[DFT (PBE)] Ta2NbMoCo8 (P3m1, #156), +0.8% [0001] uniaxial strain: lattice constant a = 4.750 Å, lattice constant c = 7.778 Å, density = 11.17 g/cm³, mean distance to the nearest neighbour = 2.484 Å, shortest distance from Ta to its first shell of neighbours = 2.733 Å, longest distance from Ta to its first shell of neighbours = 2.965 Å
[DFT (LDA)] AlB7P8 (Pmm2, #25) (remark: doubtful: it includes the strain energy of another functional's geometry): formation energy = 0.10 eV per atom
[PET-OMAD-S (machine-learned potential)] HfZrNbN3 (Imm2, #44), +0.8% (001) biaxial strain: energy relative to the unstrained cell = 2.227 meV/atom, mean in-plane stress, positive in tension = 3.869 GPa
[HSE06@PBE] alpha-SnCN2H5I3 (Amm2), +3% uniaxial strain along [010], other dimensions held: calculated band gap = 1.32 eV
[GW (G0W0@PBE)] calcite-type ScBO3 (R-3c): calculated band gap = 7.05 eV
[DFT (PBEsol)] GaInB2As4 (P4/mmm): formation energy = 0.74 eV per atom
[DFT (LDA)] SrO (P4/nmm, #129) (remark: without LO-TO splitting): highest zone-center phonon = 390 cm⁻¹; vs experimental value: SrO (Fm-3m): highest zone-centre phonon 227 cm⁻¹ (infrared dielectric response)
[DFT (r2SCAN)] hexagonal PtSn: density of states within about 0.2 eV of the Fermi level = 0.349 states/eV per atom, mean Fermi velocity = 10.43 10⁵ m/s
[HSE06@PBE] Sn2S3Se (Cm, #8), +2.4% (100) biaxial strain: calculated band gap = 1.32 eV
[GFN1-xTB (tight binding)] WSSe (P-3m1, #164), -2% (0001) biaxial strain: calculated smallest direct gap = 1.366 eV; vs experimental value: WSSe (alloy, P63/mmc): optical gap 1.77 eV (1 layer, micro-photoluminescence peak)
[MACE-MPA-0 (machine-learned potential)] RuCoNi (P3m1, #156): elastic constant C44 = 113.4 GPa, Poisson's ratio (Hill average) = 0.269, longitudinal speed of sound in a polycrystal = 6.300 km/s, transverse speed of sound in a polycrystal = 3.541 km/s, elastic Debye temperature = 509.6 K
[DFT (PBE)] ZrGe2SiO8 (C2, #5): calculated smallest direct gap = 4.333 eV
[DFT (PBEsol)] SrAl2ZrO6 (P4/mmm, #123) (remark: doubtful): hole mass (harmonic mean over directions) = 0.783 m_e
[DFT (PBEsol)] In4Ga2As3Sb3 (Amm2, #38), at a pressure of 1.5 GPa: density of states within about 0.4 eV of the Fermi level = 0.309 states/eV per atom
[DFT (PBE)] Fe3CoPt3Ni5 (Pmm2, #25), -0.75% (001) biaxial strain: calculated band gap = 0.00 eV
[DFT (r2SCAN)] Hg2PI (R3m, #160): density of states within about 0.2 eV of the Fermi level = 0.037 states/eV per atom
[DFT (LDA)] D022 MoAl3, -0.8% [110] uniaxial strain: calculated band gap = 0.00 eV; vs experimental value: unstrained MoAl3 (phase not stated): band gap 0 eV (metallic, no gap)
[DFT (PBE)] Hf2AgCd (P4mm, #99), +3% (001) biaxial strain: lattice constant a = 3.295 Å, lattice constant c = 7.827 Å, density = 11.28 g/cm³, mean distance to the nearest neighbour = 2.983 Å, shortest distance from Ag to its first shell of neighbours = 2.934 Å, longest distance from Ag to its first shell of neighbours = 3.295 Å
[vdW-DF-C09] CdCl2-type NiCl2, -1% (0001) biaxial strain: lowest optical phonon at the zone centre (negative if imaginary) = 177.6 cm⁻¹
[PBE+D3(BJ)] WTaS2Se2 (P-6m2, #187): density = 8.425 g/cm³, mean distance to the nearest neighbour = 2.501 Å, lattice constant a = 3.291 Å, lattice constant c = 12.33 Å, mean distance from the Ta site to its 6 nearest neighbours = 2.464 Å
[DFT (LDA)] GeSb2Te4, sheet, +2% uniaxial strain along a shortest lattice vector (remark: doubtful): electron affinity = 4.70 eV
[PET-MAD-S 1.6 (machine-learned potential)] Ti5C2N3 (R-3m, #166) (remark: without LO-TO splitting): highest zone-center phonon = 638 cm⁻¹
[DFT (PBEsol)] Cs2Ag4Cl4IBr (Pm, #6): volume = 31.0 Å³ per atom
[DFT (PBE)] Al4P2AsSb (R3m, #160), in the Ga4P2AsSb lattice (remark: without LO-TO splitting): highest zone-center phonon = 433 cm⁻¹